Calculated properties

| Formula | Space group | System | Method | Remark | Result | experiment |
|---|---|---|---|---|---|---|
| Na4Mn11O24 | C2/m | - | r2SCAN+U | - | elongation of the equilibrium shape 1.02; flatness of the equilibrium shape 3.1; share of the equilibrium shape on its main form of face 57 %; mean surface energy of the equilibrium shape 0.67 J/m²; formation energy of a 5 nm particle -1.798 eV per atom | - |
| CaO6Ru2 | No. 162 | - | DFT-HSE06 | - | theoretical band gap 2.36 eV | - |
| In8Ga3AlAs12 | I-4 | temperature: 300, bands: hse06, carriers: electrons, doping: 19 | phonons at Γ and the response to a field (r2SCAN) | - | static permittivity, as AMSET was given it 15.0; polar phonon's effective energy 29 meV | - |
| Ba4As2Te | I-42d | (110) surface | r2SCAN+rVV10 | - | surface energy 0.71 J/m² | - |
| (1 3 1) Ge6NiSc2 surface | No. 65 | no spin | DFT-r2SCAN | - | work function 4.26 eV | - |
| As26BiLa27 | No. 221 | - | r2SCAN+rVV10 | - | density 6.96 g/cm³; energy above competing phases 384 meV/atom; cohesive energy 5.07 eV/atom; states at Fermi level 0.28 per eV per atom | - |
| monoclinic Li2ZrO3 | C2/c | - | DFT-HSE06 | - | theoretical band gap 5.60 eV | smallest direct gap 5.5 eV (powder, UV-vis diffuse reflectance) |
| Ca2Zn2As2S | R-3m | - | DFT-HSE06 | - | theoretical least direct gap 1.76 eV | - |
| As4RaSc8Se6 | No. 10 | - | DFT-r2SCAN | - | shear modulus 40 GPa; Young's modulus 100 GPa | - |
| WBSe2S | R3m | interstitial H | the study of a defect (r2SCAN+rVV10, against HSE06's band edges) | - | defect's formation energy in mid-gap, under the growth that favours it 1.63 eV | - |
| Ru2SnZn | No. 225 | - | r2SCAN+rVV10 | the magnetic order is undecided | largest atomic moment 0.21 μB; magnetisation 0.08 T; size of the spin polarisation at Fermi level 37 %; lead of parallel spins over the best other order 2 meV per magnetic atom | - |
| Ca2ErTaO6 | R3 | (11-20) surface | DFT-r2SCAN | 4f levels left out | semilocal electron affinity 1.44 eV; semilocal ionisation energy 6.42 eV | - |
| HoCoC2 | Amm2 | (100) surface | RPBE | - | adsorption energy of C by RPBE 2.45 eV; adsorption energy of CH3 by RPBE 0.05 eV; adsorption energy of C less that of CH3 by RPBE 2.39 eV | - |
| (0 1 1) Ca7Cu8NiO16 surface | No. 25 | - | DFT-r2SCAN | - | surface energy 1.07 J/m² | - |
| IOSm | No. 129 | - | DFT-r2SCAN | 4f moments left out | net magnetic moment 0.00 μB per atom | - |
| Al2As2BeTe2Zn | No. 113 | - | DFT-r2SCAN | - | bulk modulus 63 GPa | - |